Computed values

Calculations on GeSSe (P3m1) (biaxially strained by -0.8% in the (0001) plane) with r2SCAN (remark: doubtful: the gap is so narrow that the bands may be crossed or inverted) yield a computed lowest direct band-gap energy E_dir of 1.050 eV.

Calculations on Sr₂HfTiO₆ (I4/m) (biaxially strained by +0.75% in the (001) plane) with PBE yield an a-axis lattice constant of 5.712 Å, a c of 8.085 Å, a mass density of 6.266 g cm⁻³, a mean nearest-neighbour distance of 2.128 Å, a minimum distance from Ti to its nearest neighbors of 1.971 Å and a distance from titanium to the furthest atom in its first coordination sphere of 1.995 Å.

With LDA, we obtain for 4H-SiC (P63mc) (+1% biaxial strain in the (0001) plane) a V/N of 10.3 Å^3/atom. In the lab, unstrained SiC (R3m) shows a volume of 10.33 Å³/atom (diffraction).

Calculations on TiNiSi₂ (Pmn2₁) with PBE yield a mass density of 5.141 g cm⁻³, a mean nearest-neighbour distance of 2.425 Å, an a-axis lattice constant of 3.813 Å, a b-axis length of 5.527 Å, a c of 4.988 Å and an average of the 16 shortest interatomic distances from the Ti site of 2.924 Å.

Calculations on ZrGeO₄ (P4/nbm) with PBE yield a computed lowest direct band-gap energy E_dir of 3.532 eV.

Calculations on a freestanding sheet of MnBi₂Se₄ with RPBE yield an E_vac − E_VBM of 5.24 eV.

Calculations on AgFeC₂O₆ (R3̄) ([0001] axis strained uniaxially by -3%) with PET-OMat-S (machine-learned potential) (remark: not the ground state) yield a lowest optical phonon frequency at Γ (imaginary shown as negative) of 100.4 cm^-1.

Calculations on corundum-type Ti₂O₃ (R3̄c) ([112̄0] axis strained uniaxially by +0.5%) with LDA (remark: doubtful) yield a density of states within about 0.2 eV of the Fermi energy of 0.423 states/eV per atom.

With PBE+U, we obtain for TlCrV₂O₈ (P2₁/m) a V/N of 15.1 Å^3/atom.

Calculations on SiO₂ (I4₁/amd) with non-SCC DFTB (tight binding) yield an energy difference ΔE with respect to the P43212 phase of 309.5 meV/atom.

Calculations on V₂Se₅ (I4/mmm) with LAK yield a density of states within about 0.2 eV of the Fermi energy of 0.677 states/eV per atom.

Calculations on ordered Hf₀.₅Ti₀.₅S₂ (P3̄m1) ((0001) plane strained biaxially by +2%, remaining dimensions unchanged) with PBE yield a computed band gap of 0.19 eV.

Calculations on Ba₂LaTaO₆ (R3̄) ([0001] axis strained uniaxially by -2.25%) with PET-OMAD-S (machine-learned potential) yield a V/N of 16.0 Å^3/atom.

With PET-MAD-S 1.6+D3(BJ) (machine-learned potential), we obtain for a freestanding sheet of Sb₂Te₃ (isotropic in-plane strain of +6%) an energy relative to the unstrained structure of 44.98 meV/atom and a mean normal membrane stress (tension positive) of 3.340 N/m.

With PBEsol, we obtain for a freestanding sheet of BiSbS₃ a computed band gap of 0.76 eV.

Calculations on Na₂TeCl₃Br₃ (R3m) with LDA (remark: doubtful: it includes the strain energy of another functional's geometry) yield an enthalpy of formation of -1.14 eV/atom.

With LDA, we obtain for Ni₉Al₃C (P4/mmm) (same cell size and shape as Ni₉Ga₃C) a computed band gap of 0.00 eV.

Calculations on MgCd₄Se₂Te₃ (I4̄m2) ([110] axis strained uniaxially by -1.5%) with PET-OMAD-S (machine-learned potential) yield an energy relative to the unstrained structure of 0.513 meV/atom and a σ (uniaxial, tension positive) of -0.349 GPa.

Calculations on NbWSe₄ (P6̄m2) (biaxially strained by +1.2% in the (0001) plane) with PBE+D3(BJ) yield an a-axis lattice constant of 3.385 Å, a c of 12.59 Å, a mass density of 7.875 g cm⁻³, a mean nearest-neighbour distance of 2.570 Å, a minimum distance from Se to its nearest neighbors of 2.554 Å and a distance from selenium to the furthest atom in its first coordination sphere of 2.585 Å.

Calculations on MgZn₂O₃ (P3m1) with r2SCAN yield a V/N of 11.8 Å^3/atom.

With PET-OMAD-S (machine-learned potential), we obtain for Si₂GeO₆ (C2) ([100] axis strained uniaxially by -0.75%) a V/N of 13.0 Å^3/atom.

Calculations on In₄GaAlSb₆ (Cm) ([100] axis strained uniaxially by +1%) with PBEsol yield an a-axis lattice constant of 19.86 Å, a b-axis length of 4.509 Å, a c of 9.036 Å, a mass density of 5.428 g cm⁻³, a mean nearest-neighbour distance of 2.730 Å and a minimum distance from Al to its nearest neighbors of 2.681 Å.

With PBE+D3, we obtain for B2Al2Sb3As (R3m) (remark: doubtful: it includes the strain energy of another functional's geometry) an enthalpy of formation of 0.32 eV/atom.

Calculations on Li₂TaNbO₆ (R3) (ordered R3 structure with 77% unlike-atom pairs) with RPBE (remark: doubtful: it includes the strain energy of another functional's geometry) yield a relative energy taking the R3 atomic ordering with 100% unlike-species pairs as zero of 54.83 meV/atom.